BiMnS2Cl (Pnma): theory against experiment

### Volume
| source | value | notes |
|---|---|---|
| r2SCAN | 22.63 Å³/atom | calculated |
| experiment | 22.68 Å³/atom | diffraction |